Formula & Symmetry & Case & expt. & Method & Remark & Result \\
\hline
tetragonal BaSrAg2Te2F2 & P4mm & - & - & AM05 & doubtful: it includes the strain energy of another functional's geometry & formation energy -1.90 eV per atom \\
monoclinic Sn4Te4SSe3 & Cm & - & - & LDA & - & near-Fermi-level density of states (DOS, window half-width ≈ 0.4 eV) 0.467 states/eV per atom; E_mix (ref. Sn4S5Se3 and Sn4Te5Se3, both P3m1) 15.25 meV/atom \\
tetragonal MgTiGa2 & P4/mmm & - & - & HSE06 & - & formation energy -0.34 eV per atom \\
hexagonal ordered W0.75Mo0.25Se2 & P-6m2 & - & - & GFN1-xTB (tight binding) & doubtful: it relaxed to a cell whose proportions differ from the given one's by over 8% & volume 19.0 Å³/atom \\
zinc blende GaP & F-43m & - & - & PBEsol & - & largest normal-mode wavenumber at the simulation cell's Brillouin-zone center 356.8 cm-1 \\
CaInAlTe4 & P4/nbm & - & - & r2SCANh+SOC & doubtful: the step to a band edge, which was taken from another method's bands, may not hold here & theoretical bandgap 1.12 eV \\
KLa2FeO6 & R-3 & - & - & r²SCAN & without LO-TO splitting & highest phonon wavenumber at q = 0 (without LO–TO splitting) 659 cm-1 \\
zinc-blende CdSe & F-43m & +2% biaxial strain in the (110) plane, other dimensions held & unstrained CdSe (zincblende, F-43m): band gap 1.67 eV & LDA & - & theoretical bandgap 0.27 eV \\
trigonal InAl3As3Bi & P3m1 & - & - & PET-OMat-S (machine-learned potential) & - & bulk modulus 53 GPa \\
monoclinic AgAuCl4 & C2/c & (001)-plane biaxial strain: +1% & - & HSE06+D3(BJ) & - & theoretical minimum direct energy gap 1.981 eV; E(ε) − E(0) 0.249 meV/atom; mean in-plane stress σ_∥ (positive = tensile) 0.165 GPa \\
tetragonal SnPb & P4/mmm & - & - & PET-OMAD-S (machine-learned potential) & - & transverse sound velocity v_t of the polycrystalline aggregate 0.979 km/s; elastic-constant Debye temperature T_D 108.6 K \\
rhombohedral In4AuSb5 & R3m & - & - & HSE06 & - & theoretical bandgap 0.00 eV \\
tetragonal MgMnGe & P4/nmm & - & volume 17.21 Å³/atom (diffraction) & HSE06 & - & volume 18.8 Å³/atom \\
HP-Bi2O3 & - & (0001)-plane biaxial strain: +1.6% & - & PET-OMat-S (machine-learned potential) & - & E(ε) − E(0) 2.055 meV/atom; mean in-plane stress σ_∥ (positive = tensile) 1.161 GPa \\
tetragonal La6Pb3O2 & I4/mmm & constrained to the La6Sn3O2 lattice & - & MACE-MPA-0 (machine-learned potential) & without LO-TO splitting & highest phonon wavenumber at q = 0 (without LO–TO splitting) 233 cm-1 \\
tetragonal MgTiCu2 & P4/mmm & - & - & WC & - & net spin moment 0.10 μB per atom \\